## tetragonal ReSi₂
r2SCAN meta-GGA results
volume: 13.1 Å³/atom
experimental value: volume = 12.58 Å³/atom (diffraction)

## Ca1 Cu2 (P6₃/mmc)
r2SCAN meta-GGA results
volume: 17.1 Å³/atom